According to GGA-PBEsol, intermetallic Sc3Al (space group Pm-3m) has a volume of 20.9 Å³/atom.
According to WC, TaPt7 (space group C2/m) has a calculated band gap of 0.00 eV.
At the r2SCAN+D3(BJ) level, carbon disulfide (space group Pbcn) shows a calculated band gap of 3.07 eV.
At the GGA-PBEsol level, UCo4Sn (space group F-43m) (remark: doubtful) shows a density of states within about 0.2 eV of the Fermi level of 1.247 states/eV per atom.
According to AM05, intermetallic LiY2Cu2 (space group P4/mbm) has a calculated band gap of 0.00 eV.
According to HSE, Cd5HgS3TeSe2 (space group Cm) ((001) biaxial strain, ε_∥ = -2.4%, ε_⊥ = 0) (remark: doubtful: two programs disagree under PBEsol) has an energy relative to the unstrained cell of 13.36 meV/atom.
At the r²SCAN level, CsPbCO3H (space group P-6m2) (external pressure of 4.5 GPa) shows a change in volume of -8.220 %.
At the HSE level, intermetallic Ta3Ru3AgAl (space group Pmm2) shows a calculated band gap of 0.00 eV.
At the GGA-PBEsol level, intermetallic MnPd2Li (space group Fm-3m) shows a density of 8.325 g/cm³, a mean distance to the nearest neighbour of 2.611 Å, a lattice constant a of 6.029 Å and a mean distance from the Li site to its 8 nearest neighbours of 2.611 Å.
According to r²SCAN, intermetallic Nb2MoAl12 (space group Cm) (uniaxially strained by -0.5% along [010]) has a longest distance from Mo to its first shell of neighbours of 2.842 Å and a mean transverse strain of 0.115 %.
According to r²SCAN, AuSbAs (space group P213) (external pressure of 1 GPa) has a volume of 22.6 Å³/atom.
At the PBEsol+DMFT level, intermetallic Ni6IrPt (space group P4/mmm) (lattice parameters set to Rh6IrPt values) shows a largest lasting moment of a d shell in the paramagnet of 0.617 μB, a largest instantaneous moment of a d shell of 1.082 μB and a mass enhancement of the quasiparticles of 2.180.
According to AM05, Cd2FeHgTe4 (cadmium iron mercury telluride) (space group Pmm2) has a magnetic moment of 0.00 μB/atom.
According to rVV10, C20H18F2N2O4 (space group P-1) (at 1 GPa) has a longest distance from O to its first shell of neighbours of 1.268 Å and a change in volume of -4.847 %.
As measured, HfS3 (monoclinic ZrSe3-type, P21/m) has a = 5.114, b = 3.608, c = 8.974 Å (powder XRD, on the paper's own axes). As measured, unstrained HfS3 (P21/m) has a density of 5.7 g/cm³. At the HSE06+D3 level, HfS3 (space group P21/m) (+1% uniaxial strain along [010]) shows a lattice constant a of 5.069 Å, a lattice constant b of 3.613 Å, a lattice constant c of 9.099 Å, a density of 5.512 g/cm³, a mean distance to the nearest neighbour of 2.315 Å and a shortest distance from Hf to its first shell of neighbours of 2.576 Å.
According to SevenNet-l3i5 (machine-learned potential), V6CrRu (space group Cmmm) (at 10 GPa) has a volume of 12.7 Å³/atom.
At the SCAN level, magnesium hexafluorotitanate (space group Fm-3m) (remark: doubtful: it includes the strain energy of another functional's geometry) shows a formation energy of -3.75 eV/atom.
At the PET-OMat-S (machine-learned potential) level, ScWB2 (scandium tungsten boride) (space group Amm2) shows a shear modulus (Hill average) of 173.1 GPa, a Young's modulus (Hill average) of 403.1 GPa, a Poisson's ratio (Hill average) of 0.165, a longitudinal speed of sound in a polycrystal of 6.893 km/s, a transverse speed of sound in a polycrystal of 4.368 km/s and an elastic Debye temperature of 634.5 K.
According to GGA-PBEsol, In6WO12 (space group R-3) (+3.6% uniaxial strain along [0001]) has an electron effective mass of 0.23 m_e.
According to GGA-PBEsol, Ni6AlGaSi4 (nickel aluminum gallium silicide) (space group P6/mmm) has a density of states within about 0.4 eV of the Fermi level of 0.358 states/eV per atom, a shear modulus (Hill average) of 88.60 GPa, a Young's modulus (Hill average) of 227.4 GPa, an elastic constant C11 of 298.1 GPa, an elastic constant C12 of 124.4 GPa and an elastic constant C13 of 93.04 GPa.
At the GGA-PBEsol level, intermetallic AuAg4 (space group I4/mmm) shows a volume of 16.7 Å³/atom.
At the HSE06@PBE level, PbSb2O6 (space group P-31m) (-0.75% uniaxial strain along [1-100]) shows a calculated smallest direct gap of 3.508 eV.
At the MACE-MPA-0 (machine-learned potential) level, La3Al4Ge2 (lanthanum aluminum germanide) (space group C2/m) shows a formation energy of -0.64 eV/atom.
At the DFT-LDA level, Ti5Nb4Al (space group P4/mmm) (on the lattice of Ti5W4Al) shows a density of states within about 0.2 eV of the Fermi level of 1.540 states/eV per atom.
At the GGA-PBEsol level, RbIrPO6 (space group P312) (remark: doubtful) shows a formation energy of -1.46 eV/atom.
According to HSE, HfTiAsSb (space group P3m1) (P3m1 ordering, 12% unlike pairs) has a density of states within about 0.4 eV of the Fermi level of 0.420 states/eV per atom.
According to GGA-PBEsol, intermetallic Ba6Zn2HgIn3 (space group Immm) has a formation energy of -0.36 eV/atom.
At the GGA-PBEsol level, intermetallic MnV4Co2Pd (space group I4/mmm) (lattice parameters set to MnFe4Co2Pd values) shows a density of states within about 0.2 eV of the Fermi level of 1.227 states/eV per atom, a spin polarisation near the Fermi level of 23.84 % and a largest spin moment on one atom of 1.178 μB.
According to r2SCAN+rVV10+SOC, Ag3NbSe2Te2 (space group Fmm2) has a calculated smallest direct gap of 0.706 eV.
At the vdW-DF level, LuGaH4F2 (space group I4/mmm) shows an electron effective mass of 0.35 m_e.
At the r²SCAN level, Ni6SiGe (space group I4/mmm) shows a calculated band gap of 0.00 eV.
According to HSE, Mo2S2SeTe (space group P21/m) has a calculated band gap of 0.00 eV.